With HSE, we obtain for trigonal ordered In0.5Al0.5P0.25As0.75 (space group P3m1, #156) (ε_biax = -2.4% in the (10-10) plane) a calculated Eg^dir of 1.619 eV, an energy difference ΔE with respect to the unstrained lattice of 12.81 meV/atom and a half-trace of the in-plane stress tensor (compression negative) of -3.494 GPa.

With HSE, we obtain for orthorhombic BeZn4SeTe4 (space group Imm2, #44) (ε_biax = +1% in the (100) plane) a calculated Eg^dir of 2.276 eV.

With PBEsol+D3, we obtain for zinc-blende GaN (space group F-43m) (+2.25% uniaxial strain along [111]) a calculated Eg^dir of 1.586 eV. In the lab, unstrained GaN (zinc-blende, F-43m) shows a band gap of 3.27 eV (approximate value).

With GGA-PBEsol, we obtain for monoclinic ordered Mg0.4Cd0.6Se0.2S0.8 (space group Cm, #8) a calculated Eg^dir of 1.650 eV.

With non-SCC DFTB (tight binding), we obtain for c-boron nitride (+2.4% uniaxial deformation along [111]) a calculated Eg^dir of 7.853 eV. Experiment gives BN (hexagonal layered, P63/mmc) a smallest direct gap of 6.36 eV (film, 300 K, photocurrent excitation spectroscopy).

With r²SCAN, we obtain for In3AlP2As2 (space group R3m) a calculated Eg^dir of 0.919 eV.

With r2SCAN+D3(BJ), we obtain for Hg2Cd3S4Se (space group R3m) a calculated Eg^dir of 0.252 eV.

Calculations on Ba2CaB2Se4S2 (space group P-1) with DD-RSH-CAM yield a calculated Eg^dir of 3.267 eV.

With HSE06+D3(BJ), we obtain for trigonal boron monoselenide (space group P-3m1, #164) a calculated Eg^dir of 4.029 eV.

With N12-SX, we obtain for Na2CdZnP2 (space group P-6m2) a calculated Eg^dir of 1.173 eV.

Calculations on LiLuNiSn (space group F-43m) (+1% biaxial strain in the (001) plane) with OFR2 yield a calculated Eg^dir of 0.944 eV.

Calculations on monoclinic Rb2TlInO4 (space group P2/m, #10) (ε_biax = +2% in the (010) plane) with r2SCAN0 yield a calculated Eg^dir of 3.503 eV.

Calculations on trigonal Bi4Sb2S3 (space group P-3m1, #164) (ε_biax = +2.25% in the (0001) plane) with DD-r2SCANH yield a calculated Eg^dir of 0.829 eV.

Calculations on cubic Ca4Po3Te (space group Pm-3m, #221) with HSE yield a calculated Eg^dir of 2.173 eV.

Calculations on Cu2Ga2SO3 (space group Cm) (on the lattice of Cu2In2SO3) with evGW0@PBEsol yield a calculated Eg^dir of 1.627 eV.

With r2SCAN0, we obtain for OsRuFe2P8 (space group C2/m) (+2% uniaxial strain along [001]) a calculated Eg^dir of 2.443 eV.

With rVV10, we obtain for monoclinic silver tetrachloroaurate (space group C2/c, #15) (ε_biax = +2% in the (001) plane) a calculated Eg^dir of 0.467 eV.

With optB88-vdW, we obtain for trigonal SnSi5 (space group P3m1, #156) (+3% biaxial strain parallel to (0001), zero out-of-plane strain) (remark: doubtful: the gap is so narrow that the bands may be crossed or inverted) a calculated Eg^dir of 0.137 eV.

With PBEsol0, we obtain for SrCu2Se2 (space group I4/mmm) (on the lattice of SrCu2S2) a calculated Eg^dir of 2.035 eV.

With DFT-LDA, we obtain for trigonal ordered Mg0.5Cd0.5S0.5Se0.5 (space group P3m1, #156) (ε_biax = -1.5% in the (0001) plane) a calculated Eg^dir of 1.286 eV.

With HSE, we obtain for triclinic Sc3CuO6 (space group P-1, #2) (ε_biax = +3% in the (010) plane) a calculated Eg^dir of 2.333 eV.

With HSE, we obtain for tetragonal Ag2CdGeS4 (space group I-42m, #121) (+2% uniaxial deformation along [100]) a calculated Eg^dir of 1.605 eV, an energy difference ΔE with respect to the unstrained lattice of 0.949 meV/atom and a uniaxial stress σ (positive in tension) of 0.667 GPa. In the lab, unstrained Ag2CdGeS4 (Pna21) shows a band gap of 2.32 eV (UV/vis/NIR diffuse reflectance).

With HSE06+D3(BJ), we obtain for InSbS3 (space group C2/m) (-1% biaxial strain in the (100) plane) a calculated Eg^dir of 1.996 eV, an energy difference ΔE with respect to the unstrained lattice of 1.766 meV/atom and a half-trace of the in-plane stress tensor (compression negative) of -1.242 GPa.

Calculations on cubic Na3TeF (space group Pm-3m, #221) (ε_biax = -2.4% in the (001) plane) with HSE12+SOC yield a calculated Eg^dir of 3.588 eV, an energy difference ΔE with respect to the unstrained lattice of 5.474 meV/atom and a half-trace of the in-plane stress tensor (compression negative) of -1.879 GPa.

Calculations on tetragonal magnesium boron nitride (space group P4/mmm, #123) (external pressure of 5 GPa) with HSE yield a calculated Eg^dir of 1.574 eV.

Calculations on rhombohedral ordered Cd0.25Zn0.75Se0.75Te0.25 (space group R3m, #160) (in the MgZn3Se3Te lattice) with evGW0@r2SCAN yield a calculated Eg^dir of 1.909 eV.

Calculations on trigonal tin dioxide (space group P-3m1, #164) with HSE06+D3(BJ) yield a calculated Eg^dir of 3.862 eV. Experimentally, SnO2 (rutile, P42/mnm) has a band gap of 3.8 eV (powder, UV-vis-NIR diffuse reflectance).

Calculations on In5P2As3 (space group Cm) (at 1.5 GPa) with r2SCAN0 yield a calculated Eg^dir of 1.804 eV. As measured, In5P2As3 (alloy, F-43m) has a band gap of 0.79 eV (film, 77 K, photoluminescence).

Calculations on Mg4ZnS3Se2 (space group R3m) (+0.5% biaxial strain in the (0001) plane) with HSE yield a calculated Eg^dir of 3.248 eV.

With HSE, we obtain for HfSiO4 (space group P63mc) (on the lattice of TiSiO4) a calculated Eg^dir of 6.505 eV.

Calculations on Ga3As2Sb (space group P63mc) with HISS yield a calculated Eg^dir of 0.591 eV.

With HISS, we obtain for alpha-tin monosulfide (ε_biax = -3% in the (001) plane) a calculated Eg^dir of 1.792 eV, an energy difference ΔE with respect to the unstrained lattice of 6.730 meV/atom and a half-trace of the in-plane stress tensor (compression negative) of -1.498 GPa. In experiments on unstrained SnS (alpha-SnS, orthorhombic Pnma), the smallest direct gap is 1.3 eV (single crystal, 300 K, spectroscopic ellipsometry).